First-principles data

formula  symmetry  case  theory  remark  ionization energy [eV]  observed
Na3I2Br  P-6m2  (11-20) facet, film thickness 6.5 Å  PBE+D3(BJ)  -  5.6  -
wurtzite CdS  P6_3mc  (10-10) facet, film thickness 10.7 Å  HSE06 hybrid DFT  -  6.5  CdS (P63mc): ionisation energy 7.26 eV (photoemission)
Hf2S2TeSe  -  two-dimensional crystal  r2SCAN meta-GGA  -  5.5  -
MnP2SnSe6  -  sheet  DFT-LDA  -  4.9  -
GaInAsSb  R3m  (11-20) facet, film thickness 4.4 Å  DFT (PBE)  -  5.0  -
TaNbO5  P21/m  (010) surface, 7.7 Å film  DFT (PBE)  -  6.4  -
In2Ga2SSe3  Cm  sheet, 1 layer  HSE06@PBE  doubtful  6.6  -
GeSb2Se4  -  Se_Ge[0] center in a sheet, 28 atoms per supercell  DFT (PBE)  doubtful  4.7  -
anosovite-type Ta3N5  -  (001) facet, film thickness 10.2 Å  HSE06@PBE  -  5.4  Ta3N5 (orthorhombic, Cmcm): ionisation energy 6.2 eV (nanostructure, UPS)
Mo2S3Se  P2_1/m  two-dimensional crystal, 2-layer stack  HSE06@PBE  -  5.8  -
AlBN2  P3m1  (11-20) facet, film thickness 4.3 Å  PW91  -  5.0  -
MnMgK2F6  C2/m  (110) facet, film thickness 9.3 Å  DFT (PBE)  -  3.6  -
GaCaGeH  P3m1  (11-20) facet, film thickness 10.4 Å  DFT (PBE)  -  4.2  -
AlInSb2  R3m  (11-20) facet, film thickness 11.4 Å  DFT-LDA  -  4.9  -
ZnHgSe2  P3m1  (11-20) facet, film thickness 6.2 Å  DFT (PBE)  -  5.7  -
HfGeO4  Cmmm  (100) facet, film thickness 13.2 Å  PW91  -  7.8  -
HfSrO3  Pnma  (100) facet, film thickness 5.8 Å  r2SCAN meta-GGA  -  5.1  -
SnPb2Se3  P-3m1  (11-20) facet, film thickness 8.5 Å  HSE06 hybrid DFT  -  4.8  -
Zn2PBr  P3m1  sheet, 2 layers  PBE+D3(BJ)  doubtful  4.0  -
BiNaS2  R-3m  (11-20) facet, film thickness 16.1 Å  DFT (PBEsol)  -  4.8  -
PbSnSTe  R3m  (11-20) surface, 4.3 Å film  HSE06 hybrid DFT  -  5.0  -
LiBC  P6_3/mmc  (11-20) facet, film thickness 5.5 Å  DFT (PBEsol)  -  4.1  -
CdPbSe2  Pmn2_1  (100) facet, film thickness 6.1 Å  r2SCAN meta-GGA  -  5.1  -
TiRuO4  I41md  (110) surface, 4.6 Å film  r2SCAN meta-GGA  -  6.4  -
AlInO3  P6_3/mmc  (10-10) facet, film thickness 11.3 Å  r2SCAN meta-GGA  -  5.7  -
Zn4CdS5  I-4m2  (100) facet, film thickness 5.9 Å  DFT-LDA  -  6.1  -
SnSSe  C2/m  two-dimensional crystal, 2-layer stack  PBE+D3(BJ)  -  6.1  -
ZnMgO2  P4/mmm  (110) facet, film thickness 17.0 Å  DFT-LDA  -  4.9  -
Ga2TeSe  P3m1  two-dimensional crystal, 3-layer stack  DFT-LDA  doubtful  5.4  -
In3PAs2  P3m1  (11-20) facet, film thickness 6.5 Å  DFT (PBE)  -  5.0  -
Mg4I5Br3  Cm  two-dimensional crystal, 2-layer stack  DFT-LDA  -  6.7  -
Ge3N4  -  (0001) film, about 8 Å thick, with Sb for the outermost N  RPBE  -  4.8  -